DFT results

Task: estimate the PBE result for cubic perovskite NaO3Ta ([001] axis strained uniaxially by -3%) (remark: without LO-TO splitting).
Answer: highest Γ-point phonon frequency 677 cm⁻¹

Q: What does LDA give for monoclinic Ga2Pt3Sn2 [Cm] (remark: doubtful: it includes the strain energy of another functional's geometry)?
A: The ΔH_f is -0.47 eV atom⁻¹.

Task: estimate the PET-OMAD-S (machine-learned potential) result for monoclinic GeMg2N4Si [Pc] (uniaxial ε_[100] = +2%, ε_⊥ = 0).
Answer: strain energy per atom 3.992 meV atom⁻¹ and uniaxial stress σ (positive in tension) 5.672 GPa

Q: What does PBE+D3(BJ) give for rhombohedral Bi2InSbTe6 [R3m] ((0001) in-plane biaxial strain of -1.2%)?
A: The lattice parameter along the a axis is 4.275 Å, the length of lattice vector c is 60.32 Å, the density is 7.412 g/cc, the nearest-neighbor distance averaged over all atoms is 3.030 Å, the shortest Te nearest-neighbour distance is 2.902 Å and the largest Te–ligand distance in the first coordination shell is 3.236 Å.

Task: estimate the PBEsol result for InGa3Al2P6 [R3].
Answer: hole effective mass m_h* harmonically averaged over directions 0.297 mₑ, G_H 45.00 GPa, Hill-averaged Young's modulus 114.0 GPa, elastic constant C11 146.4 GPa and elastic constant C12 54.13 GPa

Q: What does LDA give for orthorhombic GeNi2SiTi2 [Pmn2_1]?
A: The volume is 12.8 A^3/atom.

Q: What does PBE give for Sc3La [Fm-3m]?
A: The computed electronic band gap is 0.00 eV.

Q: What does PBEsol give for rhombohedral C2HfN3Nb4 [R3m] (at 16 GPa)?
A: The change in cell volume is -4.559 %.

Task: estimate the LDA result for BaCaTi2O6 [I-42m].
Answer: volume 11.6 A^3/atom

Q: What does GW (G₀W₀@PBE) give for rhombohedral BaO6SrTi2 [R3m] ((0001) in-plane biaxial strain of +1%)?
A: The computed electronic band gap is 3.65 eV.
Experimentally, BaO6SrTi2 (alloy, Pm-3m) has a band gap of 3.46 eV (film, optical absorption edge).

Q: What does PET-OMat-S (machine-learned potential) give for rhombohedral CdPbTe2 [R3m]?
A: The ΔH_f is -0.33 eV atom⁻¹.

Q: What does PBEsol give for rhombohedral BiLi2NbSe6 [R-3]?
A: The volume is 22.2 A^3/atom.

Q: What does PBE give for monoclinic Al6AsN5 [Pm] (remark: doubtful: it includes the strain energy of another functional's geometry)?
A: The ΔH_f is -1.09 eV atom⁻¹.

Task: estimate the PBE result for rhombohedral As3Ga2In2N [R3m].
Answer: ΔH_f -0.12 eV atom⁻¹

Task: estimate the PET-OMAD-S+D3(BJ) (machine-learned potential) result for RbCdSb [P4/nmm] (+2.4% biaxial strain in the (001) plane).
Answer: frequency of the lowest Γ-point optical mode (negative values denote imaginary frequencies) 40.32 cm⁻¹

Task: estimate the Tersoff (force field) result for hexagonal-diamond Ge [P63/mmc] (+2.4% biaxial strain in the (10-10) plane).
Answer: strain energy per atom 13.48 meV atom⁻¹ and mean in-plane stress σ_∥ (positive = tensile) 3.833 GPa

Q: What does AM05 give for monoclinic BaS2 [C2/c] (shear strain of +6.75% between the [100] and [010] directions) (remark: doubtful)?
A: The effective mass of electrons is 0.45 mₑ.

Q: What does RPBE give for cubic Co [Fm-3m]?
A: The Debye temperature from elastic constants is 487.1 K.
Experimentally, it has a Debye temperature of 410 K (cubic).

Q: What does HSE06 give for cubic Br6K2Sn ((001) in-plane biaxial strain of +1.5%)?
A: The computed direct band gap is 2.136 eV.

Q: What does LDA give for β-N2SZr2?
A: The frequency of the lowest Γ-point optical mode (negative values denote imaginary frequencies) is 76.76 cm⁻¹, the mean electronic dielectric constant ε_∞ is 9.815 and the mean long-wavelength refractive index is 3.133.

Q: What does MACE-MPA-0 (machine-learned potential) give for rhombohedral Bi2HfNiO6 [R3]?
A: The frequency of the lowest Γ-point optical mode (negative values denote imaginary frequencies) is 75.82 cm⁻¹.

Task: estimate the PBEsol result for CoPtSi2 [P21] (+1.5% biaxial strain in the (010) plane).
Answer: volume 12.6 A^3/atom

Q: What does SevenNet-0 (machine-learned potential) give for cubic CsI3Tl [Pm-3m] (remark: without LO-TO splitting)?
A: The highest Γ-point phonon frequency is 88 cm⁻¹.

Task: estimate the PET-OMat-S+D3(BJ) (machine-learned potential) result for spinel Lu2MnS4 ([110] axis strained uniaxially by +0.5%).
Answer: volume 22.4 A^3/atom
When unstrained Lu2MnS4 (Fd-3m) is measured, the volume is 23.26 Å³/atom (diffraction).

Task: estimate the SevenNet-0 (machine-learned potential) result for trigonal N6NbTi5 [P-3m1].
Answer: ΔH_f -1.66 eV atom⁻¹

Task: estimate the r2SCAN result for orthorhombic GaIn [Aem2].
Answer: volume 24.0 A^3/atom

Q: What does HSE06 give for demicheleite-(Cl) (BiSCl) [Pnma] (at 1.5 GPa)?
A: The computed direct band gap is 2.570 eV.
In experiments on BiSCl (SbSI type, Pnma) at ambient pressure, the band gap is 1.89 eV.

Q: What does rSCAN give for tetragonal GePdV [P4/nmm] (remark: doubtful: it includes the strain energy of another functional's geometry)?
A: The ΔH_f is -0.27 eV atom⁻¹.

Q: What does r2SCAN give for tetragonal CNNb2 [P4/mmm]?
A: The N(E) within ~0.4 eV of E_F is 0.412 states/eV per atom and the relative energy E_rel (reference: Imma ordering) is 26.21 meV atom⁻¹.

Q: What does PBE give for monoclinic TiW3 [P2/m]?
A: The ΔH_f is -0.06 eV atom⁻¹.

Q: What does revTPSS give for Mn2Ta Laves phase?
A: The N(E) within ~0.4 eV of E_F is 1.266 states/eV per atom and the spin polarisation near the Fermi level is 4.74 %.

Q: What does r2SCAN give for hexagonal Cr2SbTe [P-6m2] ((0001) in-plane biaxial strain of +1.2%)?
A: The out-of-plane strain normal to (0001) is -0.993 %.